According to DFT (PBE), GdFeO3-type TiYO₃ (100) (film 5.7 angstroms in thickness) has a highest spin magnetic moment among all atomic sites of 0.424 Bohr magnetons.
According to LAK, Cr₂MgO₄ (I4₁/amd, No. 141) has a highest spin magnetic moment among all atomic sites of 2.832 Bohr magnetons. Experimentally, it has an ordered moment of 2.08 μB (for Cr, neutron diffraction).